HSE06 gives MgGeN2 [#156] a theoretical minimum direct band gap of 1.450 eV. In the lab, MgGeN2 (Pna21) shows a band gap of 4.28 eV (film, optical transmittance).

GGA-PBEsol predicts that A15 V3Ir (remark: without LO-TO splitting) has a highest-frequency Γ mode without LO–TO splitting of 334 cm-1.

GLLB-SC gives rutile-type SiO2 a m_e* of 0.45 m_0. Experiment gives SiO2 (amorphous) an electron mass of 0.5 m_e (film, tunnelling effective mass, thermally grown thin oxide, Fowler-Nordheim tunnelling).

MACE-MPA-0 (machine-learned potential) gives VZr2N3 [#139] (remark: not the ground state; without LO-TO splitting) a highest-frequency Γ mode without LO–TO splitting of 573 cm-1.

GGA-PBE predicts that Ti2CN [#166] (in the Hf2CN lattice) has a near-Fermi-level density of states (DOS, window half-width ≈ 0.2 eV) of 0.430 states/eV per atom and a mean carrier speed at the Fermi energy of 4.834 10⁵ m/s.

LAK gives W [Im-3m] an average volume per atom of 16.5 Å^3/atom. Experimentally, it has a volume of 15.85 Å³/atom (298 K, diffraction).

GW (G0W0@PBE) predicts that MgZnSSe [#156] (under 6 GPa) has a theoretical band gap of 3.39 eV.

SCAN gives delta-TiH2 [Fm-3m] (at 4.5 GPa) a theoretical band gap of 0.00 eV. In the lab, TiH2 (Fm-3m) at ambient pressure shows a band gap of 0 eV (metallic, no gap).

GGA-PBEsol predicts that Ba [Im-3m] has an a-axis lattice constant of 4.882 Å, a D_calc of 3.920 g/cm^3, a mean nearest-neighbor separation of 4.228 Å, a distance from barium to the closest atom in its first coordination shell of 4.228 Å and a d_max from Ba to its first coordination shell of 4.228 Å. As measured, Ba (Im-3m) has a = 5.01 Å (bcc, 298 K) and a density of 3.61 g/cm³ (293 K).

PET-OMat-S+D3(BJ) (machine-learned potential) predicts that YScIn2N4 [P4mm] has a formation energy from the elements of -0.92 eV atom⁻¹.

SCAN gives LiF (-0.5% biaxial strain parallel to (111)) (remark: doubtful) a hole conductivity effective mass (directional harmonic mean) of 2.336 m_0.

LDA predicts that Al3Cu [#221] (remark: doubtful) has a mixing enthalpy (reference states: Cu and Al, both in space group Fm-3m) of -34.73 meV atom⁻¹.